{"formula": "CoFeSi2", "sg": "P2_1", "case": "(100) face, thickness t = 4.4 Å", "xc": "GGA-PBE", "net magnetic moment μ [μ_B/atom]": 0.50}
{"formula": "Ga6La2Mn", "case": "(111) surface slab, ~10 Å thick, indexed on the ordered crystal's axes", "xc": "GGA-PBE", "work function [eV]": 3.85}
{"formula": "BrPSbTl", "sg": "R3m", "xc": "PET-OMat-S (machine-learned potential)", "formation energy [eV per atom]": -0.32}
{"formula": "ZrCo6Ge6", "sg": "P6/mmm", "xc": "GGA-PBE", "volume [Å^3/atom]": 13.3, "experiment": "volume 13.32 Å³/atom (diffraction)"}
{"formula": "2H-aluminium nitride", "xc": "GGA-PBE", "volume [Å^3/atom]": 10.6, "experiment": "volume 10.43 Å³/atom (diffraction)"}
{"formula": "MoSeTe3V", "sg": "P3m1", "case": "antimony dopant on a tellurium site (site 1 of 3), 1/12 substitution", "xc": "MACE-MPA-0 (machine-learned potential)", "remark": "doubtful: it includes the strain energy of another functional's geometry", "substitutional energy [eV]": 1.04}
{"formula": "ordered In0.5Ga0.5P0.75As0.25", "sg": "R3m", "case": "silicon dopant on a gallium site (site 2 of 2), 1/8 substitution", "xc": "r²SCAN", "lattice parameter a [angstrom]": 4.060, "c-axis length [angstrom]": 39.66, "doped-site bond distance d_avg, averaged over the 4 nearest neighbours [angstrom]": 2.344, "relative change in volume per atom [%]": 0.066}
{"formula": "ordered KCl0.5I0.5", "sg": "R-3m", "case": "(11-20) face, thickness t = 4.5 Å", "xc": "HSE06@PBE", "ionization potential [eV]": 6.28}
{"formula": "ordered Ba0.25Sr0.75Te", "sg": "Pm-3m", "xc": "GGA-PBE", "theoretical energy band gap [eV]": 1.62}
{"formula": "AlBa2Sb", "sg": "Amm2", "case": "neutral barium self-interstitial, 32-site supercell, all Δμ = 0 relative to the elemental phases", "xc": "GGA-PBE", "remark": "doubtful", "defect formation enthalpy ΔH_f [eV]": 1.67}
{"formula": "Al3Ir", "sg": "C2/m", "case": "(010) face, thickness t = 5.8 Å", "xc": "GGA-PBEsol", "work function [eV]": 4.34}
{"formula": "ordered CuIn0.5Ga0.5O2", "sg": "P-3m1", "case": "platinum dopant on a copper site, 1/8 substitution", "xc": "HSE", "theoretical electronic gap between occupied and empty levels [eV]": 0.566, "total spin magnetic moment of the cell [μB]": 1, "largest on-site spin moment [μB]": 0.453}